DFT results

Crystal & Symmetry & Case & lab value & Method & Remark & Result \\
\hline
O10 Ti3 Zn2 Zr1 & #57 & - & - & r2SCAN & - & magnetization M 0.00 μB/atom \\
Mg4TiO5 & C2/m & - & - & r2SCAN+U & - & maximum atomic magnetic moment μ_max 1.31 Bohr magnetons; magnetization 0.00 T; FM stabilisation energy against the most favourable competing order -36.5 meV per magnetic atom \\
Al3RuO6 & R32 & - & - & r2SCAN & - & volume per atom 9.0 A^3/atom \\
As2 Ba1 Pr1 Ru4 Si2 & #123 & - & - & r2SCAN & - & K_0 104 GPa \\
Cs1 In2 Sb1 Se2 & #115 & (112)-oriented surface & - & r2SCAN+rVV10 & - & surface energy 0.43 J/m² \\
C1 Th1 & #194 & - & C1 Th1 (Fm-3m): formation enthalpy = -123.8 kJ/mol (298 K, standard enthalpy of formation) & r2SCAN & - & ΔH_f -0.38 eV/atom \\
Y24FeSi7 & Pm & - & - & r2SCAN & - & mass density 4.42 g/cm³; formation energy with respect to competing phases 38 meV per atom; cohesive energy 4.68 eV/atom; density of states at the Fermi energy 0.40 per eV per atom \\
Ag3 Eu1 Ir3 Mg1 O32 S8 & #12 & (001)-oriented surface & - & r2SCAN & - & surface energy 0.57 J/m² \\
Be1 Te2 Zn1 & #122 & - & - & r2SCANh & - & magnetization M 0.00 μB/atom \\
Ce3 O13 Y5 & #148 & (0001)-oriented surface & - & r2SCAN & - & work function Φ 3.39 eV \\
Cu1 Nb1 Ni2 & #139 & (112)-oriented surface, treated as non-magnetic & - & r2SCAN & - & surface energy 2.18 J/m² \\
Ge3 Li2 O13 Te2 & #147 & - & - & the study of doping limits (r2SCAN, against HSE06's band edges) & - & E_pin(p-type) − E_VBM 2.26 eV; E_CBM − E_pin for n-type doping 0.75 eV \\
C1 Hf7 O16 & #4 & - & - & HSE06 & - & calculated band gap 5.82 eV \\
Cr2 Ga1 O6 Rh1 & #146 & - & - & HSE06 & - & calculated direct band gap 3.81 eV; mass density 6.29 g/cm³; formation energy with respect to competing phases 28 meV per atom \\
C3 Sc2 V2 & #12 & - & - & r2SCAN & - & ΔH_f -0.67 eV/atom \\
Nb2 Pd1 Se6 & #14 & - & - & r2SCAN+rVV10 & - & volume per atom 22.9 A^3/atom \\
Na3 O5 W1 & #14 & - & - & r2SCAN+U & - & elastic shear modulus 20 GPa; E 51 GPa \\
Ag8 F48 Mn7 Th1 & #2 & - & - & r2SCAN+U & - & volume per atom 13.2 A^3/atom \\
Cu2 O3 & #43 & (011)-oriented surface & - & r2SCAN & may be polar & surface energy 0.92 J/m² \\
inverse spinel Mg2TiO4 & #74 & - & - & HSE06 with spin-orbit coupling where it matters, at 300 K & - & m*_DOS,e (HSE06) 2.33 m_0 \\
thenardite-type Cd2SiO4 & - & - & - & r2SCAN for the defects, against the other code's G0W0 band edges & - & n-type doping limit below the G0W0 CBM -0.84 eV \\
Mo3Pd25In4 & Pm-3m & interstitial C & - & r2SCAN & - & E_b of one added C atom -1.25 eV; volume change on inserting one C atom 9.9 Å³; change in total magnetic moment of the cell on adding one C atom 2.03 Bohr magnetons \\
Os1 V4 & #87 & - & - & a learned potential, in random cells that it relaxed and DFT didn't & - & MLFF-predicted energy of ordering for MLFF-relaxed structures not relaxed in DFT 55 meV per atom \\
Bi2 K2 O10 Ti3 & #41 & - & - & r2SCAN+rVV10 & - & mass density 5.93 g/cm³; formation energy with respect to competing phases 4 meV per atom; cohesive energy 5.53 eV/atom \\
Ca1 Li1 Mg3 N4 Y1 & #156 & (01-12)-oriented surface & - & r2SCAN+rVV10 & may be polar & surface energy 1.28 J/m² \\
Cu2 Mg1 Si2 & #139 & (102)-oriented surface & - & r2SCAN & - & work function Φ 4.26 eV \\
Cs2Sn2O3 & R-3m & (01-15) surface & - & r2SCAN & - & surface energy 0.36 J/m² \\
Ge1 S4 Sc2 & #11 & - & - & r2SCAN+rVV10 & - & magnetization M 0.00 μB/atom \\
Ca1 Ni2 O2 & #164 & - & - & r2SCAN & - & ΔH_f -1.38 eV/atom \\
O11 P4 Ru1 & #2 & - & - & HSE06 & - & calculated band gap 3.67 eV \\
F2 Mg1 & #162 & - & F2 Mg1 (sellaite, P42/mnm): formation enthalpy = -1102 kJ/mol (298 K) & r2SCAN & - & ΔH_f -3.79 eV/atom \\
LiB6C & Amm2 & - & - & r2SCAN+rVV10 & - & elastic shear modulus 194 GPa; E 442 GPa \\